PBE0@PBE predicts that PbSi5C6 (space group P3m1) has a computed min. direct gap of 2.458 eV.
SCAN gives orthorhombic HfTa2ZrSi4 (space group Pmm2, orthorhombic) (+3% biaxial strain in the (001) plane) a density of states within about 0.2 eV of the Fermi energy of 0.359 states/eV per atom.
DFT-PBE predicts that tetragonal PdCuTi4 (space group P4/mmm, tetragonal) (on the lattice of PdCuAl4) (remark: doubtful) has a density of states within about 0.2 eV of the Fermi energy of 1.640 states/eV per atom.
GFN1-xTB (tight binding) gives cubic TaSi3Ge4 (space group P-43m, cubic) a density of states within about 0.2 eV of the Fermi energy of 0.720 states/eV per atom, a Voigt–Reuss–Hill shear modulus of 18.86 GPa, a Young's modulus (Voigt–Reuss–Hill average) of 52.35 GPa, a C11 of 96.20 GPa, a C12 of 68.84 GPa and a C44 of 23.38 GPa.
RPBE predicts that hexagonal AgCu2Co (space group P-6m2, hexagonal) (on the lattice of AgCu2Al) has a density of states within about 0.2 eV of the Fermi energy of 0.735 states/eV per atom, a mean magnitude of the group velocity on the Fermi surface of 3.947 10⁵ m/s, a spin polarization near E_F of -55.35 % and a largest on-site spin moment of 1.700 μB.
DFT-PBE predicts that cubic Ba2SnTiO6 (space group Fm-3m, cubic) (-2% biaxial strain in the (001) plane) has an average volume per atom of 13.4 Å3/atom.
DFT-PBEsol gives GeSiO4 (space group P21) (+1.5% shear strain between [001] and [010]) an average electron effective mass of 0.67 m_0.
DFT-PBEsol predicts that monoclinic ScGa2BP4 (space group Pm, monoclinic) has a direction-averaged hole mass m_h (harmonic mean) of 0.649 m_0.
revPBE predicts that a sheet of NbWTe4 (+3% uniaxial strain along a shortest lattice vector) has an E_vac − E_F of 4.82 eV.
rSCAN gives orthorhombic PdAg5Sn2 (space group Pmm2, orthorhombic) a density of states within about 0.2 eV of the Fermi energy of 0.284 states/eV per atom.
DFT-PBE gives monoclinic YInB2N4 (space group Cm, monoclinic) (at 5 GPa) a first-shell N bond distance (max.) of 2.087 Å and a relative change in volume ΔV/V_0 of -8.626 %.
DFT-PBEsol gives cubic Li3Cd (space group Fm-3m, cubic) (+0.75% uniaxial strain along [111]) a strain energy of 0.050 meV per atom and a uniaxial stress (tension positive) of 0.284 GPa.
vdW-DF-C09 predicts that cubic perovskite barium titanate (+0.5% uniaxial strain along [110]) has an average volume per atom of 12.7 Å3/atom. In the lab, unstrained BaTiO3 (Pm-3m) shows a volume of 13.61 Å³/atom (diffraction).
optB86b-vdW gives rhombohedral Al2NP (space group R3m, rhombohedral) (-0.75% biaxial strain in the (0001) plane) an average volume per atom of 15.0 Å3/atom.
SevenNet-0 (machine-learned potential) predicts that trigonal GaBP2 (space group P3m1, trigonal) (-1% biaxial strain in the (0001) plane) has an average volume per atom of 15.4 Å3/atom.
DFT-PBE gives tetragonal Y2CoAl8 (space group P4/mmm, tetragonal) (at 10 GPa) a density of states within about 0.4 eV of the Fermi energy of 0.299 states/eV per atom.
rev-vdW-DF2 gives ReMoTe4 (space group P-6m2) a computed bandgap of 0.00 eV.
DFT (LDA) predicts that Ti2CS2 (space group I4/mmm) (-0.5% biaxial strain in the (001) plane) (remark: doubtful) has a density of states within about 0.2 eV of the Fermi energy of 0.273 states/eV per atom.
DFT-r2SCAN predicts that cubic FeCoPd2 (space group F-43m, cubic) has an average volume per atom of 13.6 Å3/atom.
DFT-PBEsol predicts that a 2D sheet of HfZrTaSe6 (+1.5% biaxial strain in its plane) has a density of states within about 0.2 eV of the Fermi energy of 0.334 states/eV per atom, a strain energy of 4.701 meV per atom and an average in-plane stress σ_2D (+ tensile, − compressive) of 1.261 N/m.
SevenNet-l3i5 (machine-learned potential) gives orthorhombic BiTaN2Cl2 (space group Cmmm, orthorhombic) a minimum optical phonon frequency ω_min at the Γ point (imaginary modes negative) of -76.99 1/cm.
DFT (LDA) predicts that orthorhombic Cd2PbSnS4 (space group Cmmm, orthorhombic) (on the lattice of Hg2PbSnS4) has a density of states within about 0.2 eV of the Fermi energy of 0.174 states/eV per atom.
MACE-MPA-0 (machine-learned potential) gives monoclinic TiNbN2 (space group C2/m, monoclinic) (-3% biaxial strain in the (001) plane) a strain energy of 27.70 meV per atom and a direction-averaged in-plane stress σ_ip (positive for tension) of -15.44 GPa.
DFT-PBE gives naquite (iron monosilicide) a ΔE_f of -0.49 eV/atom. When it is measured, the formation enthalpy is -78.5 kJ/mol (298 K).